PBE+D3 gives alpha-cristobalite SiO<sub>2</sub>(100) surface (5.1 Å thick film) an electron affinity of 2.98 eV. When SiO2 (amorphous) is measured, the electron affinity is 0.9 eV (300 K, approximate).

SCAN gives hexagonal CdTe(11-20) surface (11.5 Å thick film) an electron affinity of 3.83 eV. As measured, CdTe (F-43m) has an electron affinity of 4.28 eV.

PBE0 predicts that ScTaO<sub>4</sub>(100) surface [Cmmm] (13.3 Å thick film) has an electron affinity of 5.12 eV.

DFT (PBE) predicts that a sheet of Hf3S5Te (remark: doubtful) has an electron affinity of 4.92 eV.

DFT (PBEsol) gives the (11-20) surface of R8 Ge [R-3] (12.5 Å film, hydrogen-capped) an electron affinity of 4.02 eV.

r2SCAN meta-GGA predicts that Ge<sub>5</sub>Si(010) surface [Imm2] (12.1-Å-thick slab passivated with hydrogen) has an electron affinity of 3.41 eV.

HSEsol predicts that a (100) film of In2NP (about 8 Å thick (on the ordered crystal's own axes)) has an electron affinity of 4.28 eV.

rev-vdW-DF2 gives a sheet of Ge4SSeTe2 [Pm] (2-layer stack) (remark: doubtful) an electron affinity of 4.39 eV.

r2SCAN meta-GGA predicts that Cs<sub>2</sub>MoTlF<sub>6</sub>(110) surface [Fm-3m] (10.1 Å thick film) has an electron affinity of 2.19 eV.

r2SCAN meta-GGA predicts that Ge<sub>3</sub>C(11-20) surface [P-6m2] (7.3 Å thick film) has an electron affinity of 4.40 eV.

HSE06@PBE predicts that β-Si<sub>3</sub>N<sub>4</sub>(0001) surface (5.8 Å thick film) has an electron affinity of 3.35 eV. Experimentally, Si3N4 (amorphous) has an electron affinity of 2.1 eV.

HSE06 hybrid DFT predicts that a free-standing 2D crystal of CdCl2-type MnCl<sub>2</sub> (3 layers thick) (remark: not the ground state) has an electron affinity of 3.20 eV.

DFT (PBE) gives a (10-10)-cut slab of GaN (with a thickness of about 11 Å) an electron affinity of 4.21 eV.

WC predicts that the (110) surface of SnS [Pnma] (7.5 Å film) has an electron affinity of 4.06 eV. As measured, SnS (Pnma) has an electron affinity of 3.65 eV (single crystal, 300 K, XPS and IPES).

DFT (PBEsol) gives Bi<sub>2</sub>O<sub>2</sub>Te(101) surface [I4/mmm] (3.8 Å thick film) an electron affinity of 3.67 eV.

rev-vdW-DF2 predicts that a free-standing 2D crystal of Mo<sub>2</sub>SeTe<sub>3</sub> [P2<sub>1</sub>/m] (2 layers thick) has an electron affinity of 3.96 eV.